- W₃Mo₄ (#160), +1.5% strain applied along the [0001] axis: DFT-PBEsol atomic volume 15.6 A^3/atom
- B1 SiC, +1.2% strain applied along the [111] axis: PET-OMat-S (machine-learned potential) atomic volume 8.5 A^3/atom [experiment: unstrained SiC (24-layer polytype, R3m): volume 10.37 Å³/atom (diffraction)]
- VNbCSi (R3m), -1.5% biaxial strain in the (0001) plane: DFT-PBE atomic volume 12.8 A^3/atom
- InVO₄ (#65): MACE-MPA-0 (machine-learned potential) atomic volume 11.7 A^3/atom [experiment: InVO4 (Cmcm): volume 13.53 Å³/atom (diffraction)]
- Ga2Al2GeO8 (C2/m): MACE-MPA-0+D3(BJ) (machine-learned potential) atomic volume 10.4 A^3/atom
- MgCdZn2Te4 (Cm), +1.5% biaxial strain in the (001) plane: PET-OMat-S (machine-learned potential) atomic volume 32.9 A^3/atom
- MnFeNi₆ (#123), external pressure of 10 GPa: MEAM (force field) atomic volume 10.7 A^3/atom
- ordered Sn₀.₁₂₅Ge₀.₈₇₅S₀.₂₅Se₀.₇₅ (#6): rev-vdW-DF2 atomic volume 23.4 A^3/atom
- CrNiSb (#189), biaxially strained by -0.5% in the (0001) plane: DFT-PBEsol atomic volume 15.4 A^3/atom
- ordered W₀.₂₅Mo₀.₇₅S₂ (#44), biaxially strained by +1.2% in the (010) plane: PBE+D3(BJ) atomic volume 17.7 A^3/atom
- TiSiC2 (P3m1): DFT (r2SCAN) atomic volume 11.7 A^3/atom
- Li₂MnCoP₂ (#115): DFT-PBEsol atomic volume 13.2 A^3/atom
- purple plague (Al2Au) (Fm-3m): BLYP atomic volume 19.8 A^3/atom [experiment: volume 18.00 Å³/atom (diffraction)]
- NaZnHCl2 (Pmmm), at 10 GPa: PET-OMat-S (machine-learned potential) atomic volume 14.9 A^3/atom
- CdCoO2 (R-3m): DFT-PBEsol atomic volume 10.9 A^3/atom
- Hg₂ZnTe₃ (#5), biaxially strained by -2% in the (100) plane: PET-OMat-S (machine-learned potential) atomic volume 30.9 A^3/atom